Simulation summary

1. GaLa2NiO6 (C2/m), ferromagnetic (010) planes stacked antiferromagnetically: DFT (PBEsol) net magnetic moment μ 0.00 Bohr magnetons per atom
2. Fe2MnSi (Pm-3m): r2SCAN meta-GGA (remark: not the ground state; doubtful) net magnetic moment μ 0.75 Bohr magnetons per atom [experimental value: Fe2MnSi (Fm-3m): saturation moment per atom 0.4625 μB (2 K, spontaneous magnetization)]
3. Mn4P3 (C2/m): r2SCAN meta-GGA net magnetic moment μ 1.58 Bohr magnetons per atom
4. FeMnMoZn (F-43m), -4.5% biaxial strain parallel to (001): vdW-DF2 net magnetic moment μ 0.41 Bohr magnetons per atom
5. NiWO4 (P2/c): mBJ net magnetic moment μ 0.33 Bohr magnetons per atom
6. Ba3NiO4 (R-3c): r2SCAN meta-GGA net magnetic moment μ 0.25 Bohr magnetons per atom
7. FeRhPtNi (Pmmm): AM05 net magnetic moment μ 1.19 Bohr magnetons per atom
8. HfLa2NiO6 (R-3): HSEsol (remark: not the ground state) net magnetic moment μ 0.20 Bohr magnetons per atom